1. Zr2TiS6 in #163: vdW-DF3-opt1 me* 0.64 m₀
2. Cu3NbSeTe3 in R3m: HSE06 calculated band gap Eg 1.61 eV
3. CoAgAl in P3m1: r²SCAN total magnetic moment per atom 0.60 μ_B/atom
4. C49 TiSi2: r²SCAN V/N 14.2 Å^3/atom; vs expt.: TiSi2 (Fddd): volume = 14.14 Å³/atom (diffraction)
5. CO2 in #136: v2-sregTM me* 0.71 m₀
6. RuNi3 in Pm-3m, on the lattice of RuPd3: GGA-PBEsol DOS within ~0.2 eV of EF 1.511 states/eV per atom, ⟨vF⟩ 2.099 10⁵ m/s, spin polarization near the Fermi level -50.51 %, Voigt–Reuss–Hill shear modulus 41.91 GPa, Young's modulus (Voigt–Reuss–Hill average) 100.5 GPa, C11 96.57 GPa
7. KBaTeF in #129: HSE06 ρ_calc 4.311 g/cc, mean NN distance 3.051 Å, unit-cell parameter a 4.812 Å, unit-cell parameter c 10.75 Å, K-site bond length averaged over the 8 nearest neighbours 3.400 Å
8. Zn3GeS2Se2 in #65: LDA calculated band gap Eg 0.00 eV
9. C14H16Ag2N6O8 in #2, at 2 GPa: r2SCAN+D3(BJ) (remark: without LO-TO splitting) top zone-centre optical mode 3242 cm⁻¹
10. SrCdS2O8 in #148: GGA-PBEsol E_form -1.89 eV per atom
11. InAl5P3Sb3 in #156: HSE06 (remark: doubtful: it includes the strain energy of another functional's geometry) E_form -0.35 eV per atom
12. C10H10I4N2Zn in #14: r2SCAN+D3(BJ) (remark: doubtful) me* 5.01 m₀
13. Ni7Cu2 in P-31m: GGA-PBEsol total magnetic moment per atom 0.40 μ_B/atom
14. Pt3Pd2In in #70, at 2.5 GPa: r²SCAN DOS within ~0.4 eV of EF 0.786 states/eV per atom
15. Pt5AgP in #123: HSE06 DOS within ~0.2 eV of EF 0.502 states/eV per atom
16. SiSSe in #14, +2% uniaxial strain along [001]: LDA hole effective mass mh* harmonically averaged over directions 1.359 m₀, strain energy per atom 1.290 meV/atom, tension-positive uniaxial stress 1.101 GPa
17. Ti3S3Se2Te in #156: PBEsol+DMFT maximum dynamically screened moment of a d shell in the paramagnetic state 0.162 μB, max. instantaneous d moment 1.539 μB, mass enhancement factor 1.145
18. SiO2 in #182, -2.4% uniaxial strain along [0001], other dimensions held: r²SCAN me* 0.57 m₀; vs expt.: SiO2 (amorphous): electron mass = 0.5 m_e (film, tunnelling effective mass, thermally grown thin oxide, Fowler-Nordheim tunnelling)
19. 1T-SnSe2 in #164, +0.75% biaxial strain in the (10-10) plane: MS-PBEl calculated band gap Eg 0.94 eV; vs expt.: unstrained SnSe2 (P-3m1): band gap = 1.02 eV
20. In3GaSe4 in #160, +2% biaxial strain in the (0001) plane: HSE06+D3 lattice strain Δd/d0 of the (0001) planes -0.872 %
21. Ba2AuN in #160: MACE-MPA-0 (machine-learned potential) E_form -0.53 eV per atom
22. ZnN in #216: WC DOS within ~0.2 eV of EF 0.765 states/eV per atom, ⟨vF⟩ 4.591 10⁵ m/s
23. LaNiRuGe2 in #119: r²SCAN (remark: without LO-TO splitting) top zone-centre optical mode 276 cm⁻¹
24. Ca2LuCo7P3 in #119: GGA-PBEsol total magnetic moment per atom 0.14 μ_B/atom
25. Fe3Co2Pt6Ni in #38: r²SCAN DOS within ~0.4 eV of EF 0.688 states/eV per atom, spin polarization near the Fermi level -54.65 %, maximum local spin moment 3.289 μB
26. W2MoSe6 in P-6m2: HSE06+D3 calculated smallest direct gap 1.782 eV, hole effective mass mh* harmonically averaged over directions 0.879 m₀
27. RbCeTe2 in R-3m: r²SCAN maximum local spin moment 1.019 μB
28. Ba2PH in #129: GGA-PBEsol V/N 26.3 Å^3/atom
29. Ga2SeSTe in #9, +1.5% shear strain between [010] and [001]: r²SCAN mean NN distance 2.387 Å, min. Ga–1NN distance 2.296 Å, maximum first-shell bond length around gallium 2.571 Å
30. Ni2Au3CuSn6 in P-31c: MACE-MPA-0 (machine-learned potential) speed of sound (shear waves, polycrystal) 1.731 km s⁻¹, Debye temperature from elastic constants 210.7 K
31. InSb2Se4 in #8, Cm order: OFR2 (remark: doubtful: it includes the strain energy of another functional's geometry) energy relative to the C2/m ordering with 40% unlike pairs -0.563 meV/atom
32. In4Ga2AlP7 in #160: GGA-PBEsol lowest optical-branch frequency at the BZ center (negative for an imaginary mode) 33.48 cm⁻¹